DFT-PBEsol run on (10-10)-oriented alpha-GaN surface, 11.0-Å-thick slab finished: EA = 4.12 eV; vs lab value: electron affinity 4.06 eV ((10-10) face, scanning tunnelling spectroscopy in vacuum)
DFT-PBEsol run on orthorhombic ordered GaAs0.25Sb0.75 (space group Amm2), neutral As vacancy, 32-atom cell, chemical potentials of the pure elements (remark: doubtful: it includes the strain energy of another functional's geometry) finished: formation energy E_f = 2.79 eV
HSE06@PBE run on (001)-oriented ST12 Ge surface, H-capped slab of thickness 8.9 Å finished: theoretical min. direct gap = 1.851 eV
hybrid DFT (HSE06) run on (110)-oriented cubic AlN surface (space group F-43m), 18.6-Å-thick slab finished: theoretical min. direct gap = 4.194 eV; vs lab value: AlN (F-43m): smallest direct gap 5.93 eV (film, spectroscopic ellipsometry)